Computed values

| crystal | space group | system | theory | remark | volume per atom [Å^3/atom] | experiment |
|---|---|---|---|---|---|---|
| L21 AgAuZn2 | - | - | rSCAN | - | 15.5 | volume = 15.60 Å³/atom (diffraction) |
| cubic CeH6NaOs | F-43m | at 8 GPa | r2SCAN | - | 9.6 | - |
| orthorhombic Ir3Nb2 | Immm | - | LDA | - | 15.1 | - |
| monoclinic InSe4Ta | P2/c | -1% uniaxial strain along [100] | PET-OMat-S (machine-learned potential) | - | 25.4 | - |
| K3H3Br2ClI3 | P1 | - | LDA | - | 33.3 | - |
| monoclinic NP | C2/m | - | LDA | doubtful: it relaxed to a cell whose proportions differ from the given one's by over 8% | 17.8 | - |
| hexagonal N3Ta2V | P-62c | - | PBEsol | - | 10.5 | - |
| Pt5Au | P4/mmm | at 10 GPa | PET-OMAD-S (machine-learned potential) | - | 14.7 | - |
| trigonal BiF6Li | P312 | - | vdW-DF3-opt1 | - | 12.8 | BiF6Li (R-3): volume = 13.55 Å³/atom (diffraction) |
| TaNiP | P63/mmc | - | r2SCAN | - | 13.2 | - |
| cubic Ag3Pt | Pm-3m | at 2 GPa | HSE06 | - | 16.6 | - |
| tetragonal Co2Cu2MnPt | P4/mmm | - | r2SCAN | - | 12.6 | - |
| tetragonal B3N4Sc | P-4m2 | - | r2SCAN+D3(BJ) | - | 7.5 | - |
| orthorhombic As3CsMg2Zn2 | Pmmm | - | PET-OMAD-S+D3(BJ) (machine-learned potential) | - | 22.7 | - |
| orthorhombic Al2PtRh | Pmmm | - | optB88-vdW | - | 14.4 | - |
| orthorhombic GeN2Zn | - | - | PET-MAD-S 1.6 (machine-learned potential) | - | 11.3 | volume = 11.40 Å³/atom (diffraction) |